compound	symmetry	system	functional	remark	volume [Å3/atom]	measured
BiSb3Te3	R-3m	-	r²SCAN+D3(BJ)	-	32.8	-
NaFe2Sb2	I4/mmm, tetragonal	uniaxially strained by +0.8% along [100]	PET-OMat-S (machine-learned potential)	-	21.2	-
anti-ThCr2Si2-type Dy2BiO2	-	pressure: 5 GPa	PET-OMat-S (machine-learned potential)	-	19.2	-
KCaHf2O6	Cmmm, orthorhombic	-	SevenNet-0 (machine-learned potential)	-	13.9	-
PdAu2In	P3m1, trigonal	uniaxially strained by -2.25% along [11-20]	MACE-MPA-0 (machine-learned potential)	-	18.7	-
Zr3FeSe6	R-3, rhombohedral	-	PBEsol	-	21.0	-
Na2SiSe3	Cmc21	-	r²SCAN	-	27.6	-
CO2	Pnma, orthorhombic	-	HSE06+D3	doubtful: two programs disagree under rVV10	15.3	CO2 (Pa-3): volume 14.82 Å³/atom (150 K, diffraction)
Cs2TeO2F4	I4/mmm, tetragonal	-	SevenNet-0 (machine-learned potential)	-	23.2	-
Zr8Cu2AsP	P4/m, tetragonal	pressure: 10 GPa	SevenNet-l3i5 (machine-learned potential)	-	18.0	-
Ni3Te4	C2/m, monoclinic	-	PBEsol	-	19.6	-
RuIr8	I4/mmm, tetragonal	uniaxially strained by +3% along [100]	PBEsol	-	14.2	-
NdScAs	I4/mmm, tetragonal	-	PBEsol	-	23.0	-
Ta2W3C2N3	Amm2, orthorhombic	-3% (010) biaxial strain	r²SCAN	-	10.1	-
Cu2FeSnS4	Fmm2, orthorhombic	-	PET-OMat-S (machine-learned potential)	-	20.0	Cu2FeSnS4 (P-42m): volume 19.84 Å³/atom (diffraction)
Mn2Co5Si	Pbam, orthorhombic	-	PBEsol	doubtful: it relaxed to a cell whose proportions differ from the given one's by over 8%	10.4	-